DFT results

Calculations on B4 magnesium selenide (under biaxial strain of +2.4% in the (101̄0) plane) with DFT (PBEsol) yield a mean atomic volume of 27 Å³ per atom.
With DFT (r2SCAN), we obtain for WIn₂BiO₈ [Cmmm] a lowest zone-centre optic mode frequency (negative when imaginary) of 43.21 1/cm.
With PET-OMat-S+D3(BJ) (machine-learned potential), we obtain for ordered InP₀.₄Sb₀.₆ [I4̄m2] an E_form of -0.1 eV atom⁻¹.
With hybrid DFT (HSE06), we obtain for ordered Cs₀.₅Li₀.₅CuBr₂ [I222] (+1% axial strain in the [100] direction) a theoretical bandgap of 3.7 eV.
Calculations on RbKH2 [R3m] with DFT (PBEsol) yield a compression modulus of 13 GPa.
With HSE06@PBE, we obtain for GaAl₂N₃ [I4̄m2] (-3% biaxial (001) strain at constant perpendicular cell length) a theoretical bandgap of 4.5 eV. Experiment gives GaAl2N3 (alloy, P63mc) a band gap of 4.87 eV (film, optical transmittance and reflectance).
With MS-B86bl, we obtain for AgSc₂In [Pmmm] a mean atomic volume of 21 Å³ per atom.
With r2SCAN+SOC, we obtain for CdGa₄P₄Se [R3m] (-1% axial strain in the [0001] direction) an energy relative to the unstrained structure of 1.050 meV per atom and a uniaxial stress (tension positive) of -1.550 GPa.
Calculations on SbSeCl [C2/m] (under biaxial strain of +2% in the (100) plane) with r2SCAN+D3(BJ) yield a mean atomic volume of 28 Å³ per atom.
Calculations on MgY2Ag [Fm-3m] with PET-OMat-S (machine-learned potential) yield a compression modulus of 50 GPa.
Calculations on ZnTl₂SnAs₄ [I4̄2m] with HISS yield a theoretical bandgap of 0.0 eV.
Calculations on barium metaplumbate (BaPbO₃) [R3̄] with MACE-MPA-0 (machine-learned potential) yield a mean atomic volume of 18 Å³ per atom. In experiments on BaPbO3 (C2/m), the volume is 15.47 Å³/atom (diffraction).
With HSE12, we obtain for 4H-zinc sulfide (+2% uniaxial deformation along [112̄0], cell otherwise fixed) a theoretical bandgap of 3.7 eV. As measured, unstrained ZnS (4H, P63mc) has a band gap of 3.85 eV.
With r2SCAN+rVV10, we obtain for ordered ReSe₁.₅Te₀.₅ [P6̄m2] (remark: without LO-TO splitting) a highest optical phonon frequency at Γ of 266 1/cm.
Calculations on ordered Sr₀.₂₅Ca₀.₇₅F₂ [Pm3̄m] with DFT (PBEsol) yield a lattice thermal conductivity (κ_xx + κ_yy + κ_zz)/3 at 300 K of 4.498 W/mK and a κ_l,avg (300 K, no isotope scattering) of 4.507 W/mK.
With PET-MAD-S 1.6 (machine-learned potential), we obtain for SrRhAl₆ [P4/mmm] a mean atomic volume of 20 Å³ per atom.
Calculations on Sc3Ir2Ag [P4/mmm] with hybrid DFT (HSE06) (remark: without LO-TO splitting) yield a highest optical phonon frequency at Γ of 339 1/cm.
Calculations on cadmium tin arsenide (CdSnAs₂) [P4̄m2] with DFT (PBEsol) yield an E_form of -0.1 eV atom⁻¹. Experimentally, CdSnAs2 (I-42d) has a formation enthalpy of -60.7 kJ/mol.
With rVV10, we obtain for HfMo₃Se₂Te₆ [P3m1] a lowest zone-centre optic mode frequency (negative when imaginary) of 12.71 1/cm.
Calculations on Ba₂HfPdO₆ [Fm3̄m] with BEEF-vdW (remark: without LO-TO splitting) yield a highest optical phonon frequency at Γ of 715 1/cm.
With DFT (r2SCAN), we obtain for Rb2Sc2F4Br3Cl [I4mm] (-1.5% biaxial strain in the (001) plane) (remark: without LO-TO splitting) a highest optical phonon frequency at Γ of 608 1/cm.
Calculations on nickel metasilicate (NiSiO₃) [R3̄] (-1.5% axial strain in the [0001] direction) with WC yield a maximum local spin moment of 1.579 Bohr magnetons.
Calculations on FrPdH [Cmcm] with hybrid DFT (HSE06) yield a mean atomic volume of 28 Å³ per atom.
Calculations on In4P2AsSb [P3m1] with r2SCAN+D3(BJ) (remark: doubtful: it includes the strain energy of another functional's geometry) yield an E_form of -0.3 eV atom⁻¹.